SbNTe (P21/c) was studied in rVV10, where its calculated band gap equals 0.7 eV. AcF₂I (P3̄m1) (-2.4% uniaxial strain along [1-100], other dimensions held) was studied in HSE06+D3(BJ), where its calculated band gap equals 5.2 eV. Within HISS, GaIn₄P₃As₂ (Imm2) is found to have a calculated band gap of 1.3 eV. BiInSb2Se6 (Cm) was studied in rVV10, where its calculated band gap equals 0.3 eV. ZnCd₂SeTe₂ (I4̄m2) was studied in r²SCAN, where its calculated band gap equals 1.1 eV. Within HSE, Al₃GaInScP₆ (P3) is found to have a calculated band gap of 2.5 eV. IrCa₂ (Fm3̄m) was studied in HSE, where its calculated band gap equals 0.0 eV. Within HSE, Zn₃CdS₄ (P4̄m2) is found to have a calculated band gap of 2.9 eV. In the lab, Cd0.25Zn0.75S (alloy, P63mc) shows a band gap of 3.2 eV (film, optical absorption).